DFT results

Mn2FeRhPt2 [P4/nmm, tetragonal] was studied in DFT-r2SCAN, where its density ρ equals 12.77 g cm⁻³, its signed distance to the hull of all other phases (positive above) equals 47 meV per atom, its cohesion energy equals 5.19 eV per atom and its density of states at the Fermi level equals 0.35 per eV per atom.
SrGe2S5 [Cm, monoclinic] was studied in DFT-HSE06, where its computed band gap equals 3.34 eV.
Within r2SCAN+rVV10, Eu2IBrF2 [P4mm, tetragonal] is found to have a V/N of 23.2 Å³/atom.
Within DFT-PBEsol, K2Cu2Cd(CN)6 [C2/m] is found to have a magnetic moment per atom of 0.00 μ_B/atom.
thortveitite-type Sc2Ge2O7 [C2/m, monoclinic] was studied in DFT-r2SCAN, where its magnetic moment per atom equals 0.00 μ_B/atom.
PbIF [R-3m, rhombohedral] was studied in r2SCAN+rVV10, where its V/N equals 28.8 Å³/atom. As measured, PbIF (P4/nmm) has a volume of 26.33 Å³/atom (293 K, diffraction).
BaPb2(PF6)F5 [P-1, triclinic] was studied in r2SCAN+rVV10, where its formation enthalpy equals -3.08 eV per atom.
Hg2FeWO6 [P-1] was studied in r2SCAN+U, where its computed band gap equals 0.35 eV.
LiAg3Ru2O6 [C2/m] was studied in DFT-PBE, where its magnetic moment per atom equals 0.00 μ_B/atom.
Within DFT-r2SCAN, SrFe2S4 [I422, tetragonal] is found to have a computed band gap of 1.17 eV.
U4O11 [C2/m, monoclinic] was studied in r2SCAN+U, where its shear modulus equals 44 GPa and its Young's modulus equals 119 GPa.
CsCl-type YIr was studied in DFT-PBE, where its shear modulus equals 30 GPa and its Young's modulus equals 83 GPa.
Within DFT-r2SCAN, Sc2GaAs [Cmcm, orthorhombic] is found to have a formation enthalpy of -1.13 eV per atom.
Within DFT-r2SCAN, Ta2Fe3P [P63/mmc] is found to have a density ρ of 11.96 g cm⁻³, a cohesion energy of 5.93 eV per atom and a density of states at the Fermi level of 0.67 per eV per atom.
Within DFT-r2SCAN, TiNiH [Pmma, orthorhombic] is found to have a density ρ of 6.27 g cm⁻³, a signed distance to the hull of all other phases (positive above) of 113 meV per atom, a cohesion energy of 4.27 eV per atom and a density of states at the Fermi level of 0.47 per eV per atom.
TlPF6 [Fm-3m, cubic] was studied in DFT-HSE06, where its computed band gap equals 7.40 eV.